DFT results

Crystal	Symmetry	System	Theory	Remark	Result	experiment
hexagonal CN2VW2 (11-20)	P-6m2, hexagonal	8.5 Å film	optB88-vdW	doubtful: it includes the strain energy of another functional's geometry	surface energy 3.39 J/m^2	-
cubic In2Rh (311)	Fm-3m, cubic	11.4 Å film	mBEEF	doubtful: it includes the strain energy of another functional's geometry	surface energy 1.15 J/m^2	-
rhombohedral Li4N2Zn (11-20)	R-3m, rhombohedral	7.2 Å film	HSEsol	-	E_vac − E_CBM 2.14 eV	-
monoclinic MgRb2Se4Zn2	C2/m, monoclinic	-	r2SCAN	doubtful	harmonic mean of the directional hole effective masses 1.227 m_e	-
tetragonal Hf4MgZn5	P4/mmm, tetragonal	-	r2SCAN	-	volume 17.6 Å^3/atom	-
monoclinic Al2B4Mo3Ni	Cm, monoclinic	-	RPA@r²SCAN	-	formation energy from the elements -0.31 eV/atom	-
CoCuSnBi	P3m1	(11-20) surface, 4.1 Å film	HSE06	doubtful	density of states within about 0.2 eV of the Fermi energy 0.357 states/eV per atom	-
monoclinic MoN4Sc3 (010)	P2/c, monoclinic	12.4 Å film	PBEsol	-	density of states within about 0.2 eV of the Fermi energy 0.134 states/eV per atom	-
Ca4LaSe5	I4/mmm	neutral Se vacancy (next to 6 Ca), 30-atom cell, from the pure elements	PBEsol	-	ΔEf 4.57 eV	-
Hf2SnS3Se3	P3m1	Al substituting for Sn, 1 in 4	rVV10	doubtful	total spin moment ms of the cell 0.409 μB; largest single-site spin moment (m_max) 0.024 μB	-
orthorhombic BaGa5Zn2	Immm, orthorhombic	-	PBEsol	-	theoretical band gap 0.00 eV	-
MgF2	-	(110) film, about 10 Å thick, with Br for the outermost F	PBEsol	-	mean nearest-neighbor separation 2.041 angstrom; thickness between the outermost atoms 10.69 angstrom; shortest interatomic distance between a substituted site and the remainder of the film 2.493 angstrom	-
orthorhombic BrNZn2 (100)	Pna21, orthorhombic	15.5 Å film	HISS+SOC	-	theoretical lowest direct bandgap 3.344 eV	bulk BrNZn2 (Pna21): band gap = 3.28 eV
tetragonal GaMgPd2Sr (100)	I-4m2, tetragonal	8.4 Å film	r²SCAN+SOC	-	surface energy 0.95 J/m^2	-
tetragonal CuIn5	I4/mcm, tetragonal	-	r²SCAN+SOC	doubtful: it includes the strain energy of another functional's geometry	formation energy from the elements 0.02 eV/atom	-
cubic Ba3Bi4O12	Im-3, cubic	neutral native Bi interstitial, 38-atom cell	PBEsol	-	density of states within about 0.4 eV of the Fermi energy 0.085 states/eV per atom	-
La3BiO3	C2/m	S substituting for O (site 3 of 3), 8.33% S	GW (G0W0@r²SCAN)	-	theoretical widest gap in the density of states around EF 1.375 eV; theoretical E_LUMO − E_HOMO 1.375 eV	-
orthorhombic Au3Ca2SnZn4	C222, orthorhombic	Pd at the Au position (8-fold site), 1 in 9	HSE06	-	substitutional energy -0.66 eV	-
Sc4FeCo3	-	(100) film, about 9 Å thick ({110} on the underlying cubic axes), with Ir for the outermost Co	PBEsol	-	mean nearest-neighbor separation 2.641 angstrom; thickness between the outermost atoms 6.852 angstrom; shortest interatomic distance between a substituted site and the remainder of the film 2.618 angstrom	-
tetragonal Cr4V5 (100)	I4/mmm, tetragonal	8.7 Å film	PBEsol	-	workfunction 4.17 eV	-
Lu2Si2O7	C2/m	Re substituting for Si, 1 in 6	HSE06	doubtful: two programs disagree under PBEsol	largest single-site spin moment (m_max) 0.517 μB	-
trigonal HfN4TaZr2	P3m1, trigonal	neutral Zr vacancy (site 2 of 2), 32-atom cell, from the pure elements	mBEEF	doubtful: it includes the strain energy of another functional's geometry	ΔEf 3.27 eV	-
Cu2Pd3O8	Imm2	-	PBEsol	-	formation energy from the elements -0.39 eV/atom	-
monoclinic AgAu6In3 (100)	P21/m, monoclinic	8.2 Å film	r2SCAN	-	mean nearest-neighbor separation 2.753 angstrom; slab thickness between the outermost nuclei 7.416 angstrom; minimum distance between any two atoms 2.710 angstrom	-
NbO-type tungsten mononitride (110)	-	12.5 Å film	rMS-RPBEl	doubtful: it includes the strain energy of another functional's geometry	surface energy 3.41 J/m^2	-
orthorhombic Ag2Si2Zr	Fmmm, orthorhombic	-	optPBE-vdW	-	volume 17.5 Å^3/atom	-
orthorhombic Ir2Si (100)	Pnma, orthorhombic	5.3 Å film	HSEsol	-	theoretical band gap 0.00 eV	-
W3MoCrN5	P3m1	Ta substituting for Mo, 1 in 4	SevenNet-0 (machine-learned potential)	-	substitutional energy -1.03 eV	-
monoclinic AlIn3P2Sb2	Pm, monoclinic	Cd at the In position (site 3 of 3), 1 in 12	PBEsol	-	substitutional energy 0.30 eV	-
triclinic Ga19N9P12Pb2	P1, triclinic	far pair	vdW-DF2	doubtful: it includes the strain energy of another functional's geometry	energy of the pair relative to the two isolated defects -0.050 eV	-
NaYSSe	R3m	-	LDA	-	conduction-band effective mass 0.52 m_e	-
Ga2PSb	P3m1	Sn substituting for Sb (site 2 of 2), 1 in 8	r²SCAN+SOC	doubtful	substitutional energy 0.66 eV	-